Mg6SnO8 (Fm-3m), -0.75% biaxial strain in the (001) plane | hybrid DFT (HSE06) | calculated smallest direct gap: 5.626 eV | strain energy per atom: 1.084 meV/atom | mean in-plane stress (negative in compression): -2.034 GPa
Tl6WO12 (R-3) | hybrid DFT (HSE06) | calculated smallest direct gap: 1.469 eV
BaLaZnNbO6 (P1) | hybrid DFT (HSE06) | calculated smallest direct gap: 4.894 eV
N (R-3c), +1.2% shear strain between [1-100] and [11-20] | HSE06+D3(BJ) | calculated smallest direct gap: 9.450 eV; vs experiment: N2 (Pa-3): optical gap 8.5 eV (film, 6 K, VUV absorption)